Computed values

Crystal	Space group	Theory	Remark	Result	experiment
Co3InC	Pm-3m	r2SCAN	-	volume per atom 11.2 Å^3/atom	-
NBBF	C2, monoclinic	r2SCAN	-	m_h* along c 2.3 mₑ; hole effective mass along b 4.1 mₑ	-
Ta5Ga2Si	I4/mcm	r2SCAN	-	unscreened Drude ħω_p 3.26 eV; lowest plasmon energy 20.20 eV; solar absorptance of an opaque sample 46 %; luminous transmittance T_lum for a 10 nm thin film 25 %; hyperbolic bandwidth 0.00 eV; average interband ε₂ between 800 and 2500 nm 33	-
TmAu3Al7	R-3c	r2SCAN	-	volume per atom 17.7 Å^3/atom	volume = 17.56 Å³/atom (diffraction)
NaCuCrCl6	C2, monoclinic	r2SCAN+U	-	b-axis electron effective mass 8.1 mₑ	-
AgCuF3	C2/c, monoclinic	r2SCAN	-	total magnetic moment per atom 0.00 μB/atom	-
ScMgNb	P4/nmm	r2SCAN	-	EFG tensor eigenvalue V_zz for Sc -0.19 ×10²¹ V/m²; asymmetry parameter η of the Sc EFG tensor 0.00; absolute value of eQV_zz/h at the scandium nucleus 1.01 MHz; frequency of the uppermost Sc NQR line 0.216 MHz; EFG tensor eigenvalue V_zz for Mg -0.33 ×10²¹ V/m²; asymmetry parameter η of the Mg EFG tensor 0.00	-
SrRh6SiP3	P-6m2, hexagonal	r2SCAN	metallic, and in good metals electrons carry most of the heat	ratio of bulk modulus to shear modulus 2.89; longitudinal speed of sound 5.89 km s⁻¹; shear sound velocity 2.87 km s⁻¹; average sound velocity 3.22 km s⁻¹; Debye temperature 393 K; minimum lattice thermal conductivity 1.1 W/(m·K)	-
Tl2InPu3O12	C2	r2SCAN	-	calculated E_gap 0.84 eV	-
PtGaSn	F-43m, cubic	r2SCAN	-	mean Bader charge on platinum atoms -1.36 e; mean Bader charge on gallium atoms 0.57 e; mean Bader charge on tin atoms 0.78 e	-
CaMg3Rh4	P4/mmm, tetragonal	r2SCAN	-	volume per atom 15.9 Å^3/atom	-
Y2Ni4Zn5	Fmmm	r2SCAN	-	small-sphere absorption in water over the 400–700 nm range 17 μm²/μm³; small-sphere absorption in water over the 700–1350 nm range 5.3 μm²/μm³	-
Hf4Cr2In5	P2/m, monoclinic	r2SCAN	-	electronic density of states at the Fermi level N(E_F) 0.35 per eV per atom	-
Fe4Pt5Au	P4/mmm	r2SCAN	-	ε″ (interband, 0.5 eV) 44; ε″ (interband, 0.75 eV) 29; ε″ (interband, 1 eV) 20; ε″ (interband, 1.25 eV) 21; ε″ (interband, 1.5 eV) 25; ε″ (interband, 2 eV) 26	-
Fe2Pd9Te	P4/mmm	r2SCAN	-	density of states at the Fermi level with spin-orbit coupling 0.69 per eV per atom	-
Mg5RhPd6	Immm, orthorhombic	r2SCAN	-	unscreened Drude ħω_p 3.90 eV; smallest principal value of unscreened ħω_p 3.50 eV; LSPR quality factor −ε′/ε″ (λ = 633 nm) 0.53; solar absorptance of an opaque sample 34 %; luminous transmittance T_lum for a 10 nm thin film 25 %; hyperbolic bandwidth 0.00 eV	-
La4Sb2Te	I-42d, tetragonal	r2SCAN+rVV10	-	antimony 5p occupation number per atom 3.6; centre of gravity of the occupied Sb 5p states with respect to the Fermi energy -2.52 eV; tellurium 5s occupation number per atom 1.6; centre of gravity of the occupied Te 5s states with respect to the Fermi energy -12.02 eV; tellurium 5p occupation number per atom 4.3; centre of gravity of the occupied Te 5p states with respect to the Fermi energy -3.91 eV	-
SrRuSn2	P21/m, monoclinic	r2SCAN	-	ruthenium 4d occupation number per atom 7.7; centre of gravity of the occupied Ru 4d states with respect to the Fermi energy -1.87 eV; tin 5s occupation number per atom 1.5; centre of gravity of the occupied Sn 5s states with respect to the Fermi energy -7.53 eV; tin 5p occupation number per atom 2.9; centre of gravity of the occupied Sn 5p states with respect to the Fermi energy -2.56 eV	-
Ca16Mg12Ga	Cm, monoclinic	r2SCAN	-	formation energy -0.06 eV per atom	-
BaAg9In4	I4/mcm	r2SCAN	-	barium 5p occupation number per atom 6.0; centre of gravity of the occupied Ba 5p states with respect to the Fermi energy -14.03 eV; silver 4d occupation number per atom 9.8; centre of gravity of the occupied Ag 4d states with respect to the Fermi energy -4.91 eV; indium 5s occupation number per atom 1.4; centre of gravity of the occupied In 5s states with respect to the Fermi energy -5.62 eV	-
NiRuSn4	I4/mcm, tetragonal	r2SCAN	-	spectral position of the reflectivity minimum 660 nm; R at the reflectance dip 47 %	-
NbFeSb	F-43m	r2SCAN	-	calculated minimum vertical gap between the valence and conduction bands 1.40 eV; calculated energy gap including spin-orbit interaction 0.74 eV	band gap = 0.51 eV (at an unstated temperature, from high-temperature transport measurements)
Na2MnGeF6	R3	r2SCAN+U	-	m_e* (∥ ab) 0.86 mₑ; effective electron mass in the c direction 1.1 mₑ	-
BiNiV2O8	P-3m1, trigonal	r2SCAN+U	-	nearest-neighbour V–O distance 1.61 Å; nearest-neighbour Ni–O distance 2.04 Å; nearest-neighbour Bi–O distance 2.29 Å	-